transition-state theory on optB88-vdW//r2SCAN+rVV10 run on bare Cu(111), N,N-dimethylaniline adsorbed, 0.88 nm² cell, gas at 10 Pa (remark: not checked against measurements) finished: log10 of the equilibrium fractional coverage of the molecular (non-dissociated) precursor state at 250 °C, ignoring its reactions = -3.2
DFT (r2SCAN) run on TiSi2 (space group Fddd), free-standing (111) nanofilm (thickness 1.24 nm), a < b < c, 20 atomic layers thick, both surfaces Si-terminated, cut 0.28 Å above the next Si plane, T = 300 K, transport along [1-10] (remark: not checked against measurements; partly reconstructed from the ideal cut) finished: ballistic conductance per unit width = 7.37 G₀/nm, ballistic Landauer conductance per cross-sectional area G/A = 0.460 ×10¹⁵ S/m², ballistic conductance per area normalized to the bulk value = 0.740, ratio of electrical conductivity to that of the bulk for a common constant relaxation time = 0.395
transition-state theory on rev-vdW-DF2//r2SCAN+rVV10 run on clean (110) facet of W, reaction Ru(tmm)(CO)3 → C7H5O3Ru* + H* (by C-H scission; Ru(tmm)(CO)3 = tricarbonyl(trimethylenemethane)ruthenium) at a full inhibitor layer of (dimethylamino)trimethylsilane (bound by SiMe3(NMe2) → SiC5H14N* + ½ H2; 2.0 per nm²), at a gas pressure of 10 Pa, in a 1.48 nm² simulation cell (remark: not checked against measurements; with estimated vibrations) finished: Arrhenius parameter Ea for the rate constant from the adsorbed state at 250 °C = 0.72 eV, log10 k_fwd (k_fwd in s⁻¹, adsorbed reactant) at 250 °C = 3.4, base-10 logarithm of the reverse rate coefficient in s⁻¹ at 250 °C = 6.1, log10 γ (γ = reaction probability per collision) at 250 °C = -12.5
DFT (PBEsol) run on LuRu (space group Pm-3m) finished: cell length a = 3.286 angstrom [measured: a = 3.329 Å (diffraction)]
rev-vdW-DF2 run on reaction Rh(C2H4)(Cp)* → Rh(Cp)* + C2H4* on Rh(211) finished: Rh-C bond length in the transition state (breaking bond) = 2.33 angstrom, rigid-slab imaginary frequency at the first-order saddle point, given as a positive number = 82 cm^-1, net atomic Bader charges summed over the adsorbate in the transition state = -0.21 e, zero-point energy correction to the forward activation energy = -0.11 eV
r2SCAN ΔSCF on r2SCAN+rVV10 geometries run on silicon (100) surface in the 2×1 reconstruction with one hydrogen atom bonded to each dimer atom, C atom (in C2HF3O2; bonded to 2 O and C, and to Si of the surface) of reacted CF3COOH (inserted into a surface Si-Si bond), θ = 0.85 nm⁻² (remark: not checked against measurements; other products may be lower) finished: C 1s core-level shift (CLS) from the line of C with bonds to 2 O and to C in gas-phase CF3COOH = -3.88 eV, initial-state C 1s CLS vs. C with 2 O and one C as nearest neighbors in CF3COOH vapor = -0.90 eV, final-state contribution to the C 1s core-level shift relative to C bonded to 2 O and C in gas-phase CF3COOH = -2.98 eV
ωB97M-V/C-PCM//B3LYP-D4 run on cleavage of the Si–Ge bond by aqueous OH⁻ in the SiH3-GeH3 cluster model of SiGe, associative attack at 1 molar etchant, with 3 more water molecules included explicitly (remark: this method missed its lab check; the change with temperature is unreliable; ωB97M-V's barriers for Ge and SiGe are far above those from measured etch rates) finished: decadic logarithm of the Eyring–Polanyi rate per bond in s⁻¹ at 80 °C with etchant at 1 mol dm⁻³ = 4.6
rev-vdW-DF2//r2SCAN+rVV10 run on SiH2(NHtBu)2 adsorbed on bare monoclinic HfO2(-111), coverage 0.76 per nm², reacted: split into SiC4H12N (on Hf and O) and C4H10N (on Hf), 1 Si-N bond opened (remark: not checked against measurements; other products may be lower) finished: reactive chemisorption energy, gas-phase reference (negative = exothermic) = -2.21 eV